Simulation summary

At the PET-OMAD-S (machine-learned potential) level, the Zn(Li) defect (site 4 of 6) in hexagonal MgLi11 in No. 187 (1 of 44 replaced) shows a substitution energy E_sub of -0.15 eV.
At the LDA level, the F(i)^{0} defect in rhombohedral Nb2Li16N8O in No. 148 (27-atom supercell) shows a total spin moment ms of the cell of 1 Bohr magnetons and a largest atomic spin magnetic moment of 0.128 Bohr magnetons.
At the MACE-MPA-0 (machine-learned potential) level, trigonal GaAgCs2Cl6 in No. 164 (remark: without LO-TO splitting) shows a top zone-centre optical mode of 263 cm^-1.
According to PET-OMat-S (machine-learned potential), the P(C) defect (site 4 of 4) in trigonal TiSi3C4 in No. 156 (1 of 16 replaced) has a substitution energy E_sub of 0.06 eV.
According to LDA, orthorhombic lithium metasilicate in No. 36 has a theoretical maximum gap around the Fermi energy of 5.448 eV and a theoretical E_LUMO − E_HOMO of 5.448 eV.
According to PET-OMat-S (machine-learned potential), the (001) surface of rock-salt SnTe in Fm-3m (9.4 Å film) has a surface energy σ of 0.17 J/m^2.
According to PBEsol, a (010) slab of alpha-gallium (3.8 Å thick film) (remark: doubtful) has an electronic density of states near the Fermi level (within about 0.2 eV) of 0.382 states/eV per atom.
According to PW91, a (10-10) slab of trigonal Ca2SrF6 in No. 164 (6.8 Å thick film) has an E_vac − E_VBM of 7.27 eV.
According to PBE, rhombohedral BiSbSTe2 in No. 160 (remark: doubtful: it includes the strain energy of another functional's geometry) has a formation enthalpy of -0.18 eV atom⁻¹.
According to PBE, a (100) slab of orthorhombic VRuO4 in No. 65 (6.5 Å thick film) has a work function Φ of 5.27 eV.
At the vdW-DF level, a (010) slab of orthorhombic AlInSc3N5 in No. 44 (4.5 Å thick film) shows an electron affinity of 2.63 eV.
According to vdW-DF-C09, a 2D sheet of 3R-molybdenum diselenide (3L) (remark: doubtful) has an E_vac − E_VBM of 5.23 eV.
According to LDA, a (100) slab of orthorhombic Zn5S3SeTe in No. 44 (3.9 Å thick film) (remark: doubtful: it includes the strain energy of another functional's geometry) has a surface energy σ of 0.46 J/m^2.
According to PET-MAD-S 1.6 (machine-learned potential), a (100) slab of tetragonal NbTaTe8 in No. 89 (19.4 Å thick film) has a surface energy σ of 0.05 J/m^2.
According to PBEsol, Ge3C in P3m1 has a length of lattice vector a of 3.603 Å and a cell length c of 12.21 Å.
At the LDA level, the V(Cd)^{0} defect in trigonal CdMgSSe in No. 156 (36-atom supercell, referenced to the pure elements) (remark: doubtful: it includes the strain energy of another functional's geometry) shows a ΔEf of 3.64 eV.
At the HSE06 level, a 2D sheet of rhombohedral BiSbSe3 in No. 160 (1L nanosheet) shows a theoretical minimum direct band gap of 1.494 eV.
At the PBE level, a (100) slab of tetragonal Ti4O5 in No. 87 (6.6 Å thick film) shows a mean nearest-neighbour distance of 1.982 Å, a height difference between the highest and lowest nuclei in the film of 5.919 Å and a shortest interatomic distance d_min of 1.902 Å.
At the LDA level, MoRu3 in P63/mmc shows a mean atomic volume of 13.5 Å3/atom.
According to MACE-MPA-0 (machine-learned potential), the Sn(Mg)^{0} defect (site 1 of 7) in orthorhombic SnMg14Sb in No. 38 (32-atom supercell, referenced to the pure elements) has a ΔEf of -0.39 eV.
At the PBEsol+SOC level, a (0001) slab of bismuth-I (15.5 Å thick film) (remark: doubtful: it includes the strain energy of another functional's geometry) shows a surface energy σ of 0.26 J/m^2. Measurements on Bi (phase not stated) find a mean surface energy of 0.55 J/m² (523 K, approximate value).
According to LDA, a 2D sheet of CdCl2-type nickel chloride (2L) has an electron affinity of 5.69 eV.
According to PBE, C54-titanium disilicide (remark: doubtful: it includes the strain energy of another functional's geometry) has a formation enthalpy of -0.55 eV atom⁻¹. When it is measured, the formation enthalpy is -171 kJ/mol (solute-solvent drop calorimetry).
According to HSE06@PBE, a (11-20) slab of trigonal SrGeMoO6 in No. 149 (10.3 Å thick film) has a theoretical band gap of 4.13 eV.
At the PBE level, a (11-20) slab of hexagonal WHfN2 in No. 187 (5.5 Å thick film) shows a surface energy σ of 0.74 J/m^2.
At the r2SCAN level, the Cl(O) defect (3-fold site) in orthorhombic TiZr3O8 in No. 42 (1 of 16 replaced) shows a substitution energy E_sub of 4.22 eV.
According to PET-OMAD-S (machine-learned potential), a sheet of NbSe2 in P63/mmc (1 layer) (remark: doubtful: it includes the strain energy of another functional's geometry) has a formation enthalpy of -0.86 eV atom⁻¹.
At the PBE+D3(BJ) level, a sheet of ScAgP2S6 in P-31c (2 layers) shows an effective mass of electrons of 2.31 mₑ.
At the PET-MAD-S 1.6 (machine-learned potential) level, wurtzite mercury telluride shows a mean atomic volume of 35.6 Å3/atom. In experiments on HgTe (F-43m), the volume is 33.50 Å³/atom (diffraction).
At the PBEsol level, trigonal CGeSi6 in No. 156 shows a theoretical band gap of 0.00 eV.
According to mBJ, monoclinic CdMgCa2Si4O12 in No. 5 has a directionally averaged hole effective mass (harmonic mean) of 3.539 mₑ.
According to PBE+D3(BJ), a 2D sheet of trigonal ZrSSe in No. 156 (5L) has a directionally averaged hole effective mass (harmonic mean) of 0.220 mₑ.